| crystal | symmetry | case | functional | result | expt. |
|---|---|---|---|---|---|
| Ga₂NCl | P-6m2, hexagonal | - | r2SCAN+rVV10 | formation energy -0.41 eV per atom | - |
| bcc In | - | - | DFT (PBEsol) | volume 25.7 Å³ per atom | In (I4/mmm): volume 25.49 Å³/atom (diffraction) |
| Sc₄In₃N₇ | R-3m, rhombohedral | - | DFT (PBE) | lattice constant a 3.259 Å; lattice constant c 55.30 Å; density 6.094 g/cm³; mean distance to the nearest neighbour 2.281 Å; shortest distance from In to its first shell of neighbours 2.330 Å; longest distance from In to its first shell of neighbours 2.336 Å | - |
| Mn₃Pd | P-6m2, hexagonal | - | PET-OMat-S (machine-learned potential) | bulk modulus 30 GPa | - |
| Fe₆Co₅Ni | Cmmm, orthorhombic | (001) in-plane biaxial strain of -0.5% | DFT (PBEsol) | density of states within about 0.4 eV of the Fermi level 0.947 states/eV per atom; spin polarisation near the Fermi level -66.01 %; largest spin moment on one atom 2.699 μB; energy relative to the unstrained cell 0.283 meV/atom; mean in-plane stress, positive in tension -0.811 GPa | - |
| Ni₆In₂BiSb | Pmm2, orthorhombic | (100) in-plane biaxial strain of -1% | PET-OMat-S (machine-learned potential) | energy relative to the unstrained cell 1.739 meV/atom; mean in-plane stress, positive in tension -1.771 GPa | - |
| Ti₂V₂CN | I-4m2, tetragonal | - | DFT (LDA) | volume 11.5 Å³ per atom | - |
| CuFeCoAu | Pmm2, orthorhombic | - | DFT (PBE) | volume 13.4 Å³ per atom | - |